We ran HSE06@PBE on InGaO3 [R32] and found that its theoretical bandgap is 2.90 eV. Experimentally, InGaO3 (β-Ga2O3 type, C2/m) has a band gap of 3.3 eV (approximate).
We ran LDA on AlAgK2Cl6 [Fm-3m] ((001) biaxial strain, ε = +0.8%) (remark: doubtful) and found that its reciprocal of the direction-averaged inverse hole effective mass is 0.988 m_0.
When YbPbSe2 [R-3m] is calculated with GGA-PBEsol (remark: 4f levels left out), the theoretical bandgap is 1.14 eV.
When a free-standing 2D crystal of HgBr2 (mercury(II) bromide) is calculated with GGA-PBE, the ionisation energy is 7.04 eV.
When Ni2Pd3Co [Amm2] (ε_biax = +3% in the (001) plane, all other strains zero) is calculated with GGA-PBEsol (remark: doubtful), the energy relative to the unstrained structure is 29.82 meV per atom.
We ran r²SCAN+rVV10 on ordered Sc0.6In0.2Al0.2N [R3m] and found that its enthalpy of formation is -1.59 eV atom⁻¹.
We ran r²SCAN on Ti2YKO6 [P4/mmm] (with the lattice vectors of KYHf2O6) (remark: doubtful) and found that its electron effective mass is 0.72 m_0.
We ran PET-MAD-S 1.6 (machine-learned potential) on LaScO3 (lanthanum scandate) [R-3c] (at 2 GPa) and found that its cell volume per atom is 13.1 Å^3/atom. As measured, LaScO3 (Pnma) at ambient pressure has a volume of 13.31 Å³/atom (diffraction).
We ran PET-OMat-S (machine-learned potential) on CdCO3 (cadmium carbonate) [Pnma] and found that its cell volume per atom is 11.4 Å^3/atom. When CdCO3 (R-3c) is measured, the volume is 11.39 Å³/atom (diffraction).
When Na3Cu3P2 [Pmmm] is calculated with MACE-MPA-0 (machine-learned potential), the enthalpy of formation is 0.13 eV atom⁻¹.
We ran PBE+D3(BJ) on ZnSe (zinc(II) selenide) [P6_3mc] (with the lattice vectors of ZnS) and found that its theoretical bandgap is 1.77 eV. In experiments on unstrained ZnSe (cubic, F-43m), the band gap is 2.67 eV (300 K).
When GeSb2Te4 (GST124) [I-4m2] is calculated with SevenNet-0 (machine-learned potential), the enthalpy of formation is -0.05 eV atom⁻¹. Measurements on GeSb2Te4 (layered tetradymite-like, R-3m) find a formation enthalpy of -79.14 kJ/mol, or -0.1172 eV/atom (298 K, silver-saturated, extrapolated from 455-505 K, EMF of galvanic cells).
We ran rev-vdW-DF2 on moncheite (platinum ditelluride) and found that its density of states within about 0.2 eV of the Fermi energy is 0.432 states/eV per atom and its average Fermi velocity is 5.668 10⁵ m/s.
When Ga3P2As [P3m1] (+3% shear strain between [11-20] and [0001]) is calculated with GFN1-xTB (tight binding), the energy relative to the unstrained structure is 2.025 meV per atom and the τ is 0.947 GPa.
When MoSn2S6 [C2/m] (-2.4% biaxial strain in the (001) plane) is calculated with HSE, the largest atomic spin magnetic moment is 1.702 μ_B.
When ordered Ga0.5Al0.5P0.5Sb0.5 [I2_12_12_1] ([100]–[001] shear strain: +1.8%) is calculated with SevenNet-0+D3(BJ) (machine-learned potential), the energy relative to the unstrained structure is 0.625 meV per atom and the τ is 0.463 GPa.
We ran GGA-PBE on PbGeO3 (lead metagermanate) [Cm] (-1% axial strain in the [100] direction) and found that its energy relative to the unstrained structure is 0.131 meV per atom and its applied uniaxial stress (σ > 0 for tension) is -0.255 GPa.
We ran LDA on ThPt2 [Fd-3m] and found that its enthalpy of formation is -1.02 eV atom⁻¹.
When Ni2NbZr [Pm] (-2.4% axial strain in the [010] direction) is calculated with PET-OMAD-S (machine-learned potential), the energy relative to the unstrained structure is 2.502 meV per atom and the applied uniaxial stress (σ > 0 for tension) is -2.238 GPa.
We ran GGA-PBEsol on B11 CuTi and found that its a-axis length is 3.077 Å, its c-axis length is 5.843 Å, its volumetric mass density is 6.690 g/cm³, its mean nearest-neighbour distance is 2.566 Å, its shortest Cu–X distance (X in the first shell) is 2.525 Å and its longest center-to-vertex distance in the Cu coordination polyhedron is 2.716 Å. In the lab, CuTi (P4/nmm) shows a = 3.12, c = 5.9 Å (γ, B11). In the lab, CuTi (amorphous) shows a density of 6.25 g/cm³.
We ran LDA on LaYO3 (lanthanum yttrium oxide) [Cm] ((001) biaxial strain, ε = +1%) and found that its longest center-to-vertex distance in the O coordination polyhedron is 2.617 Å and its out-of-plane strain normal to (001) is -0.801 %.
We ran GGA-PBEsol on Au3Pd2Cu2Al2 [P3m1] (+1.5% uniaxial strain along [0001], other dimensions held) and found that its mean nearest-neighbour distance is 2.593 Å, its shortest Au–X distance (X in the first shell) is 2.570 Å and its longest center-to-vertex distance in the Au coordination polyhedron is 3.139 Å.
When TaNbC2 [R-3m] is calculated with r²SCAN, the density of states within about 0.2 eV of the Fermi energy is 0.333 states/eV per atom and the average Fermi velocity is 7.699 10⁵ m/s.
When cubic lead difluoride (CaF2-type starting structure) is calculated with GGA-PBEsol, the cell volume per atom is 17.1 Å^3/atom. In experiments on it, the volume is 17.46 Å³/atom (diffraction).
We ran GGA-PBE on a free-standing 2D crystal of HfSSe (remark: doubtful) and found that its mean nearest-neighbour distance is 2.596 Å.
When AsF5 (arsenic pentafluoride) [I4/m] (at 0.5 GPa) is calculated with LDA (remark: doubtful: it relaxed to a cell whose proportions differ from the given one's by over 8%), the cell volume per atom is 11.1 Å^3/atom. In the lab, AsF5 (P63/mmc) at ambient pressure shows a volume of 15.42 Å³/atom (diffraction).
We ran PBE+D3(BJ) on W2MoReS8 [Pmm2] (+0.75% uniaxial strain along [100]) and found that its density of states within about 0.4 eV of the Fermi energy is 0.237 states/eV per atom, its energy relative to the unstrained structure is 0.574 meV per atom and its applied uniaxial stress (σ > 0 for tension) is 1.358 GPa.
When ordered In0.5Al0.25Ga0.25P0.75As0.25 [Pmm2] is calculated with r²SCAN, the lowest optical phonon frequency at Γ (imaginary shown as negative) is 67.86 1/cm, the relative permittivity εr (electronic contribution, averaged over directions) is 9.365 and the long-wavelength index of refraction (isotropic average) is 3.060.
We ran rVV10 on WTaZrN3 [P3m1] (at 10 GPa) and found that its density of states within about 0.2 eV of the Fermi energy is 0.432 states/eV per atom.
When Ru3CoSi4 [Pm] (at 6 GPa) is calculated with GGA-PBE, the longest center-to-vertex distance in the Si coordination polyhedron is 2.919 Å and the dilatation ΔV/V is -2.682 %.
We ran r²SCAN on InB2N3 [Cmc2_1] and found that its theoretical bandgap is 1.34 eV.
We ran GGA-PBEsol on InLiB2C2 [P-3m1] and found that its density of states within about 0.2 eV of the Fermi energy is 0.198 states/eV per atom.